Simulation summary

ZnMg4SeTe4 (space group Cm) / r2SCAN / V/N 31 Å^3/atom
Fe5Y3O12 (space group Ia-3d) / r2SCAN / V/N 12 Å^3/atom; vs experiment: volume 11.79 Å³/atom (diffraction)
SnMn (space group C2/m) / HSE06 / V/N 22 Å^3/atom
TaSiCSn (space group Pmm2) / MACE-MPA-0 (machine-learned potential) / V/N 18 Å^3/atom